Computed values

At the HSE06@PBE level, In2GaAlO6 [R3] (+2.25% uniaxial strain along [0001]) shows a calculated band gap of 3.33 eV. According to GGA-PBEsol, orthorhombic Ta1 Ti1 [Cmmm] ((001) in-plane biaxial strain of +1%) has a calculated band gap of 0.00 eV. According to HSE06, orthorhombic In2 O5 Pb2 [Ima2] has a calculated band gap of 2.35 eV. At the HSE06@PBE level, monoclinic ordered PbSn2S0.5Se2.5 [Cm] (-1.5% strain along the [001] axis, no transverse cell relaxation) (remark: doubtful: the step to a band edge, which was taken from another method's bands, may not hold here) shows a calculated band gap of 0.34 eV. According to LDA, CoPtPdNi [Pmmm] has a calculated band gap of 0.00 eV. According to HSE06@PBE, a sheet of SnPbSSe (+1.5% biaxial strain in its plane) has a calculated band gap of 1.79 eV. At the PBE+D3 level, tetragonal Pb1 S4 Si1 [I-4] (at p = 1.5 GPa) shows a calculated band gap of 0.62 eV. At the HSE06 level, a 2D sheet of zirconium disulphide shows a calculated band gap of 2.08 eV. At the LDA level, a 2D sheet of Ge2 P2 Te1 (in-plane ε_xx = ε_yy = -2.4%) shows a calculated band gap of 0.00 eV. According to vdW-DF-cx, tetragonal Cr1 O5 P1 [P4/n] (at the lattice parameters of MoPO5) has a calculated band gap of 0.54 eV. Experimentally, Cu1 S1 Se1 (phase not stated) has a band gap of 0 eV (a metal, no gap). At the MS2 level, orthorhombic Cu1 S1 Se1 [Pca21] shows a calculated band gap of 0.00 eV. In experiments on Bi1 Fe2 La1 O6 (orthorhombic perovskite, Pnma), the band gap is 2.17 eV (ceramic, UV-Vis-NIR diffuse reflectance). At the GGA-PBEsol level, tetragonal Bi1 Fe2 La1 O6 [P4/mmm] shows a calculated band gap of 0.00 eV. At the LAK level, PX-phase lead titanium oxide ((001) in-plane biaxial strain of +2.25%) shows a calculated band gap of 2.81 eV. At the GGA-PBEsol level, LaFeNi4 [P-6m2] (+2.25% biaxial strain in the (0001) plane) shows a calculated band gap of 0.00 eV. Measurements on Mo2Se3Te (alloy, P63/mmc) find an optical gap of 1.42 eV (1 layer, photoluminescence peak). At the HSE06@PBE level, Mo2Se3Te [Pmm2] shows a calculated band gap of 1.10 eV. According to GW (G0W0 from PBE), trigonal ordered WSe0.5Te1.5 [P3m1] (+2.4% strain along the [11-20] axis, no transverse cell relaxation) has a calculated band gap of 0.93 eV.